DFT results

BiSb in R3m, +3% biaxial strain in the (11-20) plane | DFT-PBE | atomic volume 35.8 Å³ per atom
CoNbSe4 in P-6m2, -0.5% biaxial strain in the (0001) plane | rev-vdW-DF2 | atomic volume 19.5 Å³ per atom
ScGaAl2N4 in P3m1, +1.5% biaxial strain in the (0001) plane, other dimensions held | DFT-PBEsol | computed lowest direct bandgap 2.970 eV
rock-salt SiC | DFT-r2SCAN (remark: doubtful: it includes the strain energy of another functional's geometry) | E − E(R3m) 833.9 meV per atom
Zn2Cd2SeTe3 in C2 | DFT-r2SCAN | computed VBM–CBM gap 1.30 eV
epsilon-GaSe | r2SCAN+rVV10 | atomic volume 24.5 Å³ per atom [observed: volume 24.14 Å³/atom (diffraction)]
LiFe6Ge3Si in R3m, -1.2% uniaxial strain along [0001] | DFT-PBE | DOS within ~0.4 eV of E_F 0.757 states/eV per atom | spin polarisation near the Fermi level -50.71 % | largest single-site spin moment (m_max) 1.629 μ_B | strain energy per atom 0.976 meV per atom | tension-positive uniaxial stress -2.329 GPa
PbSnS3 in R3m | PET-OMat-S (machine-learned potential) | isotropic shear modulus μ (Hill approximation) 8.84 GPa | polycrystalline Young's modulus (Hill) 22.07 GPa | elastic stiffness c11 71.04 GPa | elastic stiffness c12 17.65 GPa | elastic stiffness c13 9.05 GPa | elastic stiffness c33 5.32 GPa